Q: What does PET-OMat-S+D3(BJ) (machine-learned potential) give for a substitutional Ag impurity at the Mg site (AgMg) in β-MgCl<sub>2</sub> in P-3m1 (1 in 9)?
A: The ΔE<sub>sub</sub> is 4.85 eV.

Task: estimate the PET-OMat-S (machine-learned potential) result for the (100) surface of LaRh2InSb in I4mm (4.4 Å film).
Answer: γ<sub>surf</sub> 0.75 J m-2

Task: estimate the rSCAN result for PdPb2 in I4/mcm.
Answer: DOS within ~0.4 eV of E<sub>F</sub> 0.452 states/eV per atom

Q: What does HSE06@PBE give for the (100) surface of Ag2InGaSe4 in I-4 (6.0 Å film)?
A: The calculated direct gap E<sub>g</sub>,dir is 1.629 eV.
In experiments on bulk AgGa0.5In0.5Se2 (alloy, I-42d), the band gap is 1.4 eV (optical transmission edge).

Q: What does r²SCAN give for Zr<sub>4</sub>YLa<sub>3</sub>O<sub>14</sub> in R-3m?
A: The ΔH<sub>f</sub> is -3.86 eV per atom.

Task: estimate the HSE06@PBE result for the (10-10) surface of AgLiCl2 in R-3m (5.4 Å film).
Answer: calculated VBM–CBM gap 3.99 eV

Q: What does r²SCAN give for a substitutional Ta impurity at the Nb site (TaNb) (next to 2 C and 4 N) in Nb<sub>2</sub>Ti<sub>3</sub>CN<sub>4</sub> in Cm (25% Ta)?
A: The DOS within ~0.4 eV of E<sub>F</sub> is 0.385 states/eV per atom.

Q: What does GGA-PBEsol give for Co<sub>2</sub>Cr(001) surface in I4/mmm (10.3 Å film) (remark: doubtful)?
A: The E<sub>vac</sub> − E<sub>F</sub> is 4.59 eV.

Task: estimate the CHGNet 0.3.0 (machine-learned potential) result for CuAu-ordered GaAlN<sub>2</sub> in P-4m2.
Answer: volume 11.2 Å^3/atom

Task: estimate the HSEsol result for a nanosheet of Bi<sub>2</sub>Se<sub>3</sub>.
Answer: conduction band minimum below the vacuum level 5.18 eV

Q: What does GGA-PBE give for neutral Ba on the Nb site (BaNb) in Nb<sub>2</sub>SrBaO<sub>6</sub> in P4/mmm (30-atom cell, from the pure elements) (remark: doubtful)?
A: The energy of formation is 2.64 eV.

Task: estimate the GGA-PBEsol result for the (10-11) surface of MgAl2 in P-3m1 (5.1 Å film).
Answer: mean NN distance 2.742 Å, geometric slab thickness excluding atomic radii 3.625 Å and min. internuclear distance 2.678 Å

Task: estimate the PET-OMAD-S+D3(BJ) (machine-learned potential) result for a nanosheet of Sn<sub>2</sub>S<sub>3</sub>Se in Cm (1 layer).
Answer: ΔH<sub>f</sub> -0.41 eV per atom

Task: estimate the r²SCAN result for a (110) thin film of ZrRu (about 11 Å thick, with Pt for the outermost Ru).
Answer: DOS within ~0.2 eV of E<sub>F</sub> 0.382 states/eV per atom

Task: estimate the r²SCAN result for Zn substituting for Cu (site 2 of 2) in famatinite Cu3SbS4 in I-42m (16.7% Zn) (remark: doubtful).
Answer: ⟨d⟩ from the doped site to its 4 NNs 2.351 Å

Task: estimate the GGA-PBE result for NiMoSi in F-43m.
Answer: DOS within ~0.4 eV of E<sub>F</sub> 0.988 states/eV per atom, spin polarisation near the Fermi level 19.09 % and maximum atom-resolved spin moment 1.123 μ_B

Task: estimate the optB86b-vdW result for a nanosheet of WMoS<sub>4</sub>.
Answer: valence band maximum below the vacuum level 6.00 eV

Task: estimate the r2SCAN+D3(BJ) result for 3R-TaS<sub>2</sub>.
Answer: length of lattice vector a 3.321 Å, c 18.30 Å, density 6.984 g/cm^3, mean NN distance 2.466 Å and mean interlayer d-spacing 6.101 Å
Experiment gives it a = 3.32, c = 17.94 Å (3-layer polytype, powder X-ray diffraction). Experiment gives TaS2 (hexagonal) a density of 6.86 g/cm³ (298 K).

Task: estimate the HSE06@PBE result for PbBr<sub>2</sub>(100) surface in P4<sub>2</sub>/mnm (7.0 Å film) (remark: doubtful: the step to a band edge, which was taken from another method's bands, may not hold here).
Answer: valence band maximum below the vacuum level 7.08 eV

Task: estimate the HSE06@PBE result for a substitutional In impurity at the Sr site (InSr) in cubic SrF<sub>2</sub> (1 in 8).
Answer: calculated largest E<sub>g</sub> near the Fermi energy 4.779 eV, calculated electronic gap between occupied and empty levels 1.179 eV, total spin magnetic moment of the cell 0.994 μ_B and maximum atom-resolved spin moment 0.340 μ_B

Task: estimate the RPBE result for a sheet of ReMoO6 (remark: doubtful).
Answer: DOS within ~0.4 eV of E<sub>F</sub> 0.215 states/eV per atom

Task: estimate the PBE+D3(BJ) result for a nanosheet of Pt<sub>3</sub>SSe<sub>5</sub> in R3 (2 layers) (remark: doubtful).
Answer: conduction band minimum below the vacuum level 4.75 eV

Task: estimate the GGA-PBEsol result for YScIn2N4 in C2/m.
Answer: min. internuclear distance 2.274 Å

Task: estimate the HSE06 result for SnSi<sub>7</sub>C<sub>8</sub> in F-43m.
Answer: calculated VBM–CBM gap 2.19 eV